Computed values

Formula & Symmetry & System & measured & Method & Remark & Cell volume per atom [A^3/atom] \\
\hline
rhombohedral Ti2GeN & R-3m & - & - & SevenNet-0 (machine-learned potential) & - & 13.1 \\
orthorhombic Sn3S2Se & Immm & - & - & optB88-vdW & - & 26.8 \\
hexagonal Hf2GaN & P63/mmc & +1.5% uniaxial strain along [1-100] & - & HSE06 hybrid DFT & - & 15.5 \\
tetragonal LaAg2Al2 & I4/mmm & +1.5% biaxial strain in the (110) plane & - & DFT (PBEsol) & - & 21.2 \\
orthorhombic Hf2CuGa & Amm2 & - & - & PET-OMat-S (machine-learned potential) & - & 17.9 \\
orthorhombic ScIn2AlN4 & Amm2 & at 12 GPa & - & r2SCAN meta-GGA & - & 13.0 \\
rhombohedral LiBeP & R-3m & - & LiBeP (P4/nmm): volume 13.15 Å³/atom (diffraction) & DFT-LDA & - & 12.8 \\
CdCo3O4 & R-3m & - & - & PET-OMat-S (machine-learned potential) & not the ground state & 10.8 \\